Q: What does r²SCAN, from the optical spectrum give for Ti4CoSe8 (space group C2/m, #12) (wavelength: 633, thickness: 10)?
A: The free-carrier plasma energy is 1.92 eV.

Q: What does r²SCAN give for ScHfTi2Sb2 (space group I4mm)?
A: The calculated density is 7.56 g/cm^3, the formation energy ΔEcp relative to the most competing phases is 7 meV per atom, the atomization energy per atom is 4.84 eV/atom and the density of states at the Fermi level is 0.46 per eV per atom.

Task: estimate the AMSET without the carriers' screening of phonons (r²SCAN's bands fitted to HSE06's, with spin-orbit coupling) result for GaZnAgSe3 (space group Cm, #8).
Answer: n-type Seebeck coefficient S (10¹⁹ cm⁻³, 900 K, AMSET) -193 μV/K, 1/τ_POP (electrons, pure crystal, 900 K) 89.1 per ps and fraction of electron scattering due to polar phonons in the pure crystal at 900 K 94 %

Task: estimate the r²SCAN result for CdNaSbS3 (space group C2/c, #15).
Answer: G 15 GPa and Young's modulus E 37 GPa

Q: What does r²SCAN+rVV10 give for HgAsP (space group R3m, #160)?
A: The net magnetic moment μ is 0.00 μB per atom.

Task: estimate the r²SCAN+rVV10 result for Ca3NF3 (space group Pm-3m).
Answer: average volume per atom 15.4 Å³/atom

Task: estimate the r²SCAN result for Au7Rh (space group Fm-3m, #225).
Answer: K0 163 GPa

Q: What does r²SCAN give for NiCoV6 (space group Pm-3, #200)?
A: The net magnetic moment μ is 0.00 μB per atom.

Q: What does a photodiode's simulation (drift-diffusion, with HSE06's gap and AMSET on r²SCAN's bands) give for ScAuS2 (space group R-3m, #166)?
A: The bandwidth (BW) as a photodiode is 4.81 GHz, the bandwidth × quantum efficiency is 4.81 GHz, the J_sat is 255.1 A/cm² and the QE at 355 nm is 100 %.

Q: What does r²SCAN give for a (13-2) slab of La2Sr2O5 (space group C2/c, #15)?
A: The ionization potential (IP) is 3.77 eV.

Experiment gives PtFe3 (Cu3Au (L1_2) type, ordered, Pm-3m) a saturation moment per atom of 2.2 μB (extrapolated to 0 K, magnetization). Experiment gives PtFe3 (Cu3Au type, Pm-3m) an ordered moment of 2.7 μB (for Fe, 4.2 K, atomically ordered).
Q: What does r²SCAN give for PtFe3 (space group P63/mmc, #194)?
A: The max. atomic moment is 3.11 μ_B, the magnetic polarization J is 2.08 T, the absolute spin polarisation at the Fermi level is 60 % and the energetic preference for ferromagnetism over the lowest-lying alternative ordering is 92 meV per magnetic atom.

Q: What does r²SCAN+rVV10 give for the (201) surface of Tl3AsSe3 (space group Cm)?
A: The surface energy σ is 0.31 J m-2.

Task: estimate the an optimally tuned hybrid (PBE-based, with a spin-orbit correction) result for In6WO12 (space group R-3).
Answer: computed Eg,dir − Eg,fund (OT hybrid functional) 0.00 eV

Q: What does r²SCAN give for Tm3Fe2Ge3 (space group Cmcm)?
A: The enthalpy of formation is -0.66 eV/atom.

Q: What does AMSET (on r²SCAN's bands) give for bismuth tetroxide (space group C2/c, #15)?
A: The μe in the photodiode is 21.5 cm2/V·s and the mobility μp of holes in the photodiode material is 2.7 cm2/V·s.

Q: What does r²SCAN+rVV10 give for Mo2Te3Se (space group P3m1, #156)?
A: The G is 31 GPa and the Young's modulus E is 75 GPa.

Task: estimate the r²SCAN result for a (105) slab of Ni2SrAs2 (space group I4/mmm, #139) (no spin).
Answer: surface energy σ 0.71 J m-2

Task: estimate the phonons at Γ and the response to a field (r²SCAN+rVV10) result for chalcopyrite BeGeAs2.
Answer: static dielectric constant εs (AMSET input) 12.1 and effective phonon energy for polar optical scattering 34 meV

Task: estimate the r²SCAN+rVV10 result for InAuMgSe3 (space group P1, #1).
Answer: net magnetic moment μ 0.00 μB per atom

As measured, CdAg2SiS4 (Pmn21) has a band gap of 2.56 eV (powder, diffuse reflectance).
Q: What does HSE give for CdAg2SiS4 (space group I-4, #82)?
A: The computed minimum direct energy gap is 2.68 eV.

Task: estimate the HSE result for AlInSb2 (space group P-4m2, #115).
Answer: computed band gap Eg 1.27 eV

Task: estimate the r²SCAN result for a (010) slab of β-zirconium monosilicide.
Answer: surface energy σ 2.13 J m-2

Task: estimate the r²SCAN result for a (103) slab of Nb2Pm3N6 (space group I4/mmm, #139).
Answer: surface energy σ 1.53 J m-2

Task: estimate the DD-RSH-CAM with spin-orbit coupling result for PbBaLi2O4 (space group I-42m, #121).
Answer: computed DD-RSH-CAM direct–fundamental gap difference Eg,dir − Eg 0.00 eV

Task: estimate the HSE result for BaAg2SiS4 (space group I-42m).
Answer: min[E_CB2(k) − E_CB1(k)] for k near the CBM (HSE06, up to 5 eV) 1.53 eV

Q: What does r²SCAN give for BiAuPd4 (space group C2/m, #12) (remark: with spin-orbit coupling)?
A: The formation energy ΔEcp relative to the most competing phases is 32 meV per atom.

Task: estimate the r²SCAN result for Pt2Th (space group I4/mmm, #139).
Answer: calculated density 16.35 g/cm^3, formation energy ΔEcp relative to the most competing phases -63 meV per atom, atomization energy per atom 7.09 eV/atom and density of states at the Fermi level 0.29 per eV per atom

Task: estimate the HSE result for NbKSi2O7 (space group P4bm, #100).
Answer: computed band gap Eg 5.39 eV

Task: estimate the r²SCAN's bands fitted to HSE06's (with spin-orbit coupling) result for BiAg2O3 (space group Pnn2, #34).
Answer: HSE06+SOC band gap of the bands used 1.70 eV

Task: estimate the the Bethe-Salpeter equation for an X-ray absorption spectrum (on r²SCAN's bands) result for PNF2 (space group Cmc21, #36).
Answer: BSE absorption cross-section at the first N K-edge peak 3.93 Mb

Q: What does an independent-particle absorption spectrum (r²SCAN, shifted to HSE06's gap) give for Ti3Zn2O8 (space group P63mc, #186) (gap: HSE06, wavelength: 450, thickness: 500)?
A: The computed offset of the absorption edge above Eg is 0.08 eV, the refractive index at a wavelength of 450 nm is 2.33 and the birefringence (λ = 450 nm) is 0.237.

Q: What does Boltzmann equation in r²SCAN give for chalcopyrite BeSiAs2 (space group I-42d)?
A: The fraction of the phonon thermal conductivity carried by interband tunneling at room temperature (r2SCAN BTE) is 0.37 %, the ratio of largest to smallest principal lattice thermal conductivity at room temperature from the phonon Boltzmann equation at the r²SCAN level is 1.01, the smallest eigenvalue of the κL tensor at room temperature (r2SCAN-BTE) is 122.75 W/(m·K), the mean phonon Γ/ω (r2SCAN, 300 K) is 0.2 % and the isotropic average of the lattice thermal conductivity tensor at room temperature (Boltzmann transport, r2SCAN meta-GGA) is 123.26 W/(m·K).